Simulation summary

NbMo₂TaS₈ (space group P6̄m2, no. 187) (at p = 4 GPa) was studied in DFT (LDA), where its average volume per atom equals 17 Å³ per atom.
Experiment gives Sb2I2F11 (C2) a = 13.283, b = 8.314, c = 5.571 Å (single crystal, single-crystal X-ray diffraction, on the paper's own axes). Within r2SCAN+D3(BJ), Sb₂I₂F₁₁ (space group C2, no. 5) (remark: doubtful) is found to have a unit cell dimension a of 13.12 Å and a c-axis lattice parameter of 4.899 Å.
B₄P₂AsSb (space group Pmm2, no. 25) (+2% uniaxial deformation along [001], cell otherwise fixed) was studied in GLLB-SC, where its calculated Eg equals 1.0 eV.
Pb₂TiSnO₆ (space group P4/mmm, no. 123) was studied in rSCAN (remark: doubtful), where its CBM effective mass equals 0.77 m0.
HfSnS₂Se₂ (space group P3m1, no. 156) was studied in r2SCAN+rVV10, where its average volume per atom equals 24 Å³ per atom.
Within revPBE, BiPd (space group Cmc2₁, no. 36) (remark: doubtful: it includes the strain energy of another functional's geometry) is found to have an E_f of -0.3 eV/atom.
As measured, WSi2 (I4/mmm) has a volume of 13.48 Å³/atom (diffraction). tetragonal tungsten disilicide (space group I4/mmm, no. 139) was studied in MACE-MPA-0 (machine-learned potential), where its average volume per atom equals 14 Å³ per atom.
MoAg (space group P4/mmm, no. 123) (biaxially strained by +2.4% in the (001) plane, cell otherwise fixed) was studied in DFT (LDA), where its DOS near EF (about ±0.2 eV) equals 0.706 states/eV per atom, its average Fermi velocity equals 5.789 10⁵ m/s and its average in-plane stress (tensile positive) equals 11.53 GPa.